Q: What does CAM-B3LYP give for Ag3AsO4 (silver arsenate) in R3c (-1% uniaxial strain along [11-20])?
A: The calculated Eg is 4.48 eV.
Measurements on unstrained Ag3AsO4 (P-43n) find a band gap of 1.55 eV (powder, diffuse reflectance).

Task: estimate the HSE result for Ca3MgS4 in Cmmm.
Answer: calculated Eg 3.58 eV

Task: estimate the HSE result for Gd3Al in P4mm (remark: not the ground state).
Answer: calculated Eg 0.00 eV

Q: What does HSE give for AgCuIn2Te4 in I-42m?
A: The calculated Eg is 0.68 eV.

Q: What does LDA give for BiIn4S3 in I4/mmm (at 1.5 GPa)?
A: The calculated Eg is 0.00 eV.

Task: estimate the r²SCAN result for Pb6SiS8 in F-43m.
Answer: calculated Eg 2.36 eV

Task: estimate the HSE result for stannite SnHgCu2Se4 in I-42m (+2.4% biaxial strain in the (001) plane).
Answer: calculated Eg 0.20 eV
Experiment gives unstrained SnHgCu2Se4 (tetragonal, I-42m) a band gap of 0.17 eV.

Q: What does GW (G0W0 from r²SCAN) give for CSe2 (carbon diselenide) in Cmce?
A: The calculated Eg is 4.71 eV.

Q: What does HSE give for CuC2N3 in Pnma (remark: doubtful: it relaxed to a cell whose proportions differ from the given one's by over 8%)?
A: The calculated Eg is 4.66 eV.

Task: estimate the LDA result for Cu2HgSiS2Se2 in Fmm2.
Answer: calculated Eg 0.41 eV

Task: estimate the GLLB-SC result for α-cristobalite germanium dioxide (+1.6% biaxial strain in the (100) plane).
Answer: calculated Eg 6.60 eV
Measurements on unstrained GeO2 (rutile, P42/mnm) find a band gap of 4.68 eV.

Task: estimate the TASK result for C4S6 in P21/c (-1% biaxial strain in the (010) plane).
Answer: calculated Eg 2.30 eV

Q: What does PBEsol+D3(BJ) give for C4F6 in R-3m (+3% biaxial strain in the (0001) plane, other dimensions held)?
A: The calculated Eg is 5.58 eV.

Task: estimate the TASK result for TaCrMg2N4 in P2/m.
Answer: calculated Eg 0.92 eV

Task: estimate the LDA result for In2B4PSb5 in P3m1 (-0.75% biaxial strain in the (0001) plane).
Answer: calculated Eg 0.00 eV

Task: estimate the GGA-PBEsol result for B4P3As in P3m1 (+1.2% shear strain between [11-20] and [1-100]).
Answer: calculated Eg 0.66 eV